Calculations on ordered CdSe0.2Te0.8 in I-4m2 with CAM-B3LYP yield a volume per atom of 34.0 Å^3/atom.
Calculations on AsOF in P2_1 (-0.5% biaxial strain in the (010) plane) with PBEsol+D3(BJ) yield a theoretical bandgap of 3.69 eV.
With r2SCAN, we obtain for K2CeAg2S4 in C2/m (remark: doubtful) a directionally averaged hole effective mass (harmonic mean) of 1.147 m_0.
Calculations on CrRaS2 in P4/nmm (+1.5% biaxial strain in the (001) plane) with HSE06 yield a highest spin moment of any atom of 3.450 Bohr magnetons.
Calculations on NiCoSc6 in Pmmm (-1.2% uniaxial strain along [010]) with PBEsol yield a lattice parameter along the a axis of 3.153 Å, a unit-cell edge length b of 6.242 Å, a lattice constant c of 7.881 Å, a ρ_calc of 4.147 g cm⁻³, a mean nearest-neighbour (NN) spacing of 2.780 Å and a shortest Sc–neighbor distance in the first coordination shell of 2.662 Å.
Calculations on Fe3Ge in Pm-3m (spins 120° order) with LDA yield a theoretical bandgap of 0.00 eV.
With HSE06, we obtain for CuFeSi in Cmcm (at 16 GPa) a theoretical bandgap of 0.00 eV.
Calculations on NiPt2Zr3Ge3 in P3m1 (-0.5% biaxial strain in the (11-20) plane) with r2SCAN yield a directionally averaged hole effective mass (harmonic mean) of 0.491 m_0, an energy relative to the unstrained structure of 0.793 meV atom⁻¹ and an average of the two in-plane principal stresses (tension taken as positive) of -1.374 GPa.
Calculations on NbTaZnSr3O9 in P3m1 with LDA yield a theoretical lowest direct band-gap energy E_dir of 3.360 eV.
Calculations on Sn4Se3SC4N4F4 in Pm (-0.75% biaxial strain in the (001) plane) with B3PW91 yield a theoretical lowest direct band-gap energy E_dir of 4.023 eV.
Calculations on Al6Si5 in R-3c with QSGW yield a theoretical lowest direct band-gap energy E_dir of 1.380 eV.
With HSE06, we obtain for CuInSeS in Cc (P1 order with 67% unlike pairs) a theoretical bandgap of 1.03 eV. As measured, CuInSeS (I-42d) has a band gap of 1.25 eV (powder, diffuse reflectance).
Calculations on PbBr4 in C2/c (at 8 GPa) with SCAN0 yield a theoretical bandgap of 2.59 eV.
Calculations on CoNiSi4 in R-3m with r2SCAN yield a density of states within about 0.4 eV of the Fermi energy of 0.179 states/eV per atom.
With LDA, we obtain for Sc2FeAg in P4/mmm a density of states within about 0.2 eV of the Fermi energy of 0.553 states/eV per atom and an average electron speed at the Fermi level of 4.332 10⁵ m/s.
With PBEsol, we obtain for Pd7PbAs2 in I4/mmm a ΔHf of -0.35 eV atom⁻¹.
Calculations on AgCsF3 in I4/mcm with PBEsol yield a ΔHf of -1.89 eV atom⁻¹.
With MACE-MPA-0 (machine-learned potential), we obtain for hexagonal FeGe (+1.6% uniaxial strain along [11-20]) an energy relative to the unstrained structure of 2.355 meV atom⁻¹ and a longitudinal stress in uniaxial tension (+) or compression (−) of 3.260 GPa.
Calculations on Au2GaSn2 in Cmc21 with HSEsol yield a volume per atom of 23.4 Å^3/atom.
Calculations on CuBeSe2 in I-42d (-0.5% uniaxial strain along [110]) with r2SCAN yield a lattice parameter along the a axis of 5.348 Å, a lattice constant c of 10.45 Å, a ρ_calc of 5.122 g cm⁻³, a mean nearest-neighbour (NN) spacing of 2.265 Å, a shortest Cu–neighbor distance in the first coordination shell of 2.369 Å and a maximum first-shell bond length around copper of 2.370 Å.
With r2SCAN, we obtain for CuO in R3m (+1.6% biaxial strain in the (0001) plane) a density of states within about 0.2 eV of the Fermi energy of 1.225 states/eV per atom, an energy relative to the unstrained structure of 2.324 meV atom⁻¹ and an average of the two in-plane principal stresses (tension taken as positive) of 2.243 GPa.
Calculations on Zn2GeVAs4 in I-42m with r2SCAN (remark: not the ground state) yield a ΔHf of -0.18 eV atom⁻¹.
Calculations on Ta3Si in I-4 with PET-MAD-S 1.6 (machine-learned potential) yield a GH of 79.19 GPa, an E_VRH of 206.5 GPa, a C11 of 256.5 GPa, a C12 of 150.2 GPa, a C13 of 111.9 GPa and a C33 of 317.4 GPa.
Calculations on Nb2Mo2CN3 in P3m1 (-2.4% uniaxial strain along [0001]) with MACE-MPA-0 (machine-learned potential) yield an energy relative to the unstrained structure of 9.980 meV atom⁻¹ and a longitudinal stress in uniaxial tension (+) or compression (−) of -12.41 GPa.
With optB88-vdW, we obtain for kesterite-type ZnCu2GeS4 a directionally averaged hole effective mass (harmonic mean) of 0.263 m_0, a GH of 31.29 GPa, an E_VRH of 82.51 GPa, a C11 of 100.8 GPa and a C12 of 63.06 GPa.
With PBEsol, we obtain for InFe2Ti in P4/mmm a longitudinal sound velocity vl (polycrystalline) of 5.915 km/s, a transverse sound velocity vt of the polycrystalline aggregate of 3.264 km/s and a θD from elastic constants of 454.6 K.
With HSE06, we obtain for Sn2Rh in Fm-3m a bulk modulus K of 117 GPa.
Calculations on Co3Y in R-3m (+2.4% uniaxial strain along [0001], other dimensions held) with PBEsol yield a mean nearest-neighbour (NN) spacing of 2.536 Å, a shortest Co–neighbor distance in the first coordination shell of 2.421 Å and a maximum first-shell bond length around cobalt of 2.547 Å.
Calculations on Al2YInN4 in P3m1 (+1.5% biaxial strain in the (0001) plane) with PET-OMat-S (machine-learned potential) yield a volume per atom of 14.0 Å^3/atom.
Calculations on Mn6Zr2B in Fm-3m (spins up-up-down) with PBEsol yield a volume per atom of 12.6 Å^3/atom.
Calculations on ordered Al0.25Ga0.75P0.5As0.5 in Cm (at 3 GPa) with SevenNet-0 (machine-learned potential) yield a volume per atom of 21.3 Å^3/atom.
Calculations on chalcopyrite SnZnSb2 with LDA yield a ΔHf of -0.02 eV atom⁻¹.